Computed values

Compound & Space group & System & Method & Remark & Result & expt. \\
\hline
brownmillerite Ba$_{2}$In$_{2}$O$_{5}$ & - & ε_[100] = -0.75%, uniaxial & HSE06@PBE & - & calculated E$_{g}$ 2.28 eV & Ba2In2O5 (Ima2): optical gap 2.94 eV (at an unstated temperature, by diffuse reflectance spectroscopy, on a polycrystal) \\
BaSrRu$_{2}$O$_{6}$ & P4/mmm, #123 & biaxial ε$_{∥}$ = -3%, (001) plane & DFT (LDA) & - & density of electronic states g(E) within roughly 0.2 eV on either side of the Fermi level 0.880 states/eV per atom & - \\
Sn$_{5}$STe$_{4}$ & I4/mmm, #139 & ε_[001] = -1.5%, uniaxial & PET-OMAD-S (machine-learned potential) & - & V/N 29.1 Å³ per atom & - \\
In$_{2}$Al$_{3}$BN$_{6}$ & Cm, #8 & - & GLLB-SC & - & electron band mass 0.27 m0 & - \\
T′-phase Pr$_{2}$CuO$_{4}$ & - & biaxial ε$_{∥}$ = +2.4%, (001) plane & DFT-PBE & - & V/N 13.9 Å³ per atom & unstrained Pr2CuO4 (I4/mmm): volume 13.69 Å³/atom (diffraction) \\
MnCoPt2Ni4 & Pmm2 & - & PET-OMat-S (machine-learned potential) & - & bulk modulus K 179 GPa & - \\
RbKCa$_{2}$F$_{6}$ & Fm-3m, #225 & - & vdW-DF2 & - & enthalpy of formation -3.87 eV/atom & - \\
TaSbO$_{5}$ & Cmcm, #63 & - & SCAN & - & calculated minimum direct band gap 1.194 eV & - \\
Ir2Ni2GeSi & P-6m2 & - & MACE-MPA-0 (machine-learned potential) & - & frequency of the lowest Γ-point optical mode (negative values denote imaginary frequencies) -97.65 1/cm & - \\
CdAlGaS$_{4}$ & I-4, #82 & biaxial ε$_{∥}$ = -2%, (110) plane & DFT-PBEsol & - & c lattice constant 9.955 Å; mass density 3.699 g/cc; average nearest-neighbor distance 2.298 Å; strain perpendicular to the (110) plane 1.441 % & - \\
GeBiGaSe$_{4}$ & I-4m2, #119 & - & DFT-PBEsol & - & density of states at the Fermi level 0.292 states/eV per atom & - \\
ZnSiN$_{2}$ & P3m1, #156 & (0001) biaxial strain, ε$_{∥}$ = +2.25%, ε$_{⊥}$ = 0 & DFT-PBE & - & E$_{strain}$ 13.11 meV atom⁻¹; average in-plane stress (tensile positive) 8.419 GPa & - \\
cubic CdTe & - & ε_[111] = -1.5%, uniaxial & DFT (LDA) & without LO-TO splitting & highest optical phonon frequency at Γ 157 1/cm & unstrained CdTe (F-43m): highest zone-centre phonon 141 cm⁻¹ (Raman scattering) \\
Al7 Ir3 Mo1 W1 & P312 & - & DFT-PBE & - & V/N 14.9 Å³ per atom & - \\
rock salt SrS & - & biaxial ε$_{∥}$ = +3.6%, (110) plane & DFT-r2SCAN & - & E$_{strain}$ 21.01 meV atom⁻¹; average in-plane stress (tensile positive) 3.478 GPa & - \\
ScCo$_{6}$AsP$_{3}$ & P-6m2, #187 & - & DFT-PBEsol & doubtful: it includes the strain energy of another functional's geometry & enthalpy of formation -0.77 eV/atom & - \\
Rb$_{3}$TaNb$_{2}$O$_{9}$ & Cm, #8 & - & DFT-PBE & doubtful: it includes the strain energy of another functional's geometry & enthalpy of formation -2.48 eV/atom & - \\
In$_{2}$GaAlSe$_{6}$ & P-6m2, #187 & - & SevenNet-l3i5 (machine-learned potential) & without LO-TO splitting & highest optical phonon frequency at Γ 332 1/cm & - \\
Ag$_{2}$Ni$_{3}$P & R-3m, #166 & - & DFT-PBE & - & density of electronic states g(E) within roughly 0.2 eV on either side of the Fermi level 0.703 states/eV per atom & - \\
HfVSe$_{4}$ & Pc, #7 & - & DFT-HSE06 & - & magnetic moment per atom 0.17 μ_B/atom & - \\
Ba2TiRuO6 & Fm-3m & - & DFT-HSE06 & - & maximum local spin moment 1.197 μB & - \\
RuAgCuIn & Pmmm, #47 & - & DFT-PBEsol & - & density of electronic states g(E) within roughly 0.2 eV on either side of the Fermi level 0.741 states/eV per atom; Fermi-surface average of v$_{F}$ 3.356 10⁵ m/s & - \\
CdZnS$_{2}$ & Ima2, #46 & biaxial ε$_{∥}$ = -3%, (100) plane & Stillinger-Weber (force field) & - & E$_{strain}$ 18.75 meV atom⁻¹; average in-plane stress (tensile positive) -4.779 GPa & - \\
Ni$_{2}$NBr & P3m1, #156 & - & MS2 & - & density of electronic states g(E) within roughly 0.2 eV on either side of the Fermi level 0.970 states/eV per atom & - \\
W$_{2}$MoO$_{9}$ & Cmmm, #65 & (010) biaxial strain, ε$_{∥}$ = +2%, ε$_{⊥}$ = 0 & HSE06@PBE & - & calculated E$_{g}$ 1.78 eV & - \\
Nb$_{4}$CNS$_{2}$ & P-3m1, #164 & - & PET-OMAD-S (machine-learned potential) & - & V/N 13.2 Å³ per atom & - \\
ScP & P6$_{3}$mc, #186 & constrained to the InP lattice & DFT-PBEsol & - & elastic stiffness c11 79.87 GPa; elastic stiffness c12 61.41 GPa; elastic stiffness c13 63.38 GPa; elastic stiffness c33 51.02 GPa; elastic stiffness c44 10.78 GPa & - \\
A15 Ti3Hg & Pm-3n & - & DFT-PBEsol & doubtful: the average over energy may be far from the value at the Fermi level itself, and can even change the other way & density of electronic states g(E) within roughly 0.2 eV on either side of the Fermi level 0.880 states/eV per atom & - \\
SnAs & Fm-3m, #225 & constrained to the SnP lattice & PET-MAD-S 1.6 (machine-learned potential) & - & Voigt–Reuss–Hill shear modulus 38.20 GPa; E$_{VRH}$ 102.8 GPa; elastic stiffness c11 225.2 GPa; elastic stiffness c12 53.69 GPa; elastic stiffness c44 20.67 GPa; isotropic Poisson ratio (VRH) 0.345 & - \\
SrAl2Si2 & P-3m1 & at 2 GPa & MACE-MPA-0 (machine-learned potential) & - & V/N 21.9 Å³ per atom & - \\
WC-type WN & - & ε_[1-100] = -0.5%, uniaxial & DFT-r2SCAN & - & density of electronic states g(E) within roughly 0.2 eV on either side of the Fermi level 0.495 states/eV per atom; Fermi-surface average of v$_{F}$ 7.287 10⁵ m/s; E$_{strain}$ 0.449 meV atom⁻¹; uniaxial tensile stress (negative in compression) -2.576 GPa & - \\
fluorite-type Al$_{2}$Cu & Fm-3m, #225 & initial symmetry I4/mmm & MACE-MPA-0 (machine-learned potential) & - & ΔE relative to Fm-3m 0.00 meV atom⁻¹ & - \\